First-principles data

We ran HSE06 on hexagonal RuCo3(11-20) surface in P-6m2 (film thickness 3.8 Å) and found that its calculated electronic band gap is 0.00 eV.
When a (110)-oriented surface of tetragonal vanadium monoboride (VB) in I41/amd (film thickness 4.2 Å) is calculated with r²SCAN, the vacuum work function is 4.72 eV.
We ran HSE06 on monoclinic Mg2Au9(001) surface in C2/m (film thickness 18.7 Å) and found that its vacuum work function is 4.76 eV.
When Sc5ZrP6 in C2/m is calculated with HSE06 (remark: doubtful), the electronic density of states near the Fermi level (within about 0.4 eV) is 0.163 states/eV per atom.
Experimentally, TaS2 (P63/mmc) has a work function of 5.6 eV. When a two-dimensional crystal of 2H-tantalum disulphide in P63/mmc (4 monolayers) is calculated with r²SCAN, the vacuum work function is 6.08 eV.
When Ga substituting for Cu in Au3Cu in Pm-3m (1 in 8) is calculated with SCAN+rVV10 (remark: doubtful: it includes the strain energy of another functional's geometry), the substitutional energy is -0.07 eV.
We ran r²SCAN on a neutral Pt-site vacancy in tetragonal Sr3Pt4Zn4 in I-42m (33-atom supercell, elemental reference states) and found that its formation energy is 1.46 eV.
We ran HSE06 on tetragonal Nb2MnPd(110) surface in P4/mmm (film thickness 8.1 Å) (remark: doubtful: it includes the strain energy of another functional's geometry) and found that its E_surf is 2.33 J m-2.
We ran GAM on the (11-20) surface of YScCTe in P63mc (3.7 Å film) and found that its VBM depth below vacuum is 4.25 eV.
When monoclinic Sc3RhGaAl2SnGe in Pm is calculated with r²SCAN, the atomic volume is 18.3 Å^3/atom.
We ran MACE-MPA-0 (machine-learned potential) on a neutral Cu-site vacancy in tetragonal Ag7Cu in P4/mmm (copper-rich, 32 atoms/cell) and found that its formation energy is 0.39 eV.
When monoclinic AgH3NBr(010) surface in P21/m (film thickness 8.9 Å) is calculated with r²SCAN, the E_surf is 0.13 J m-2.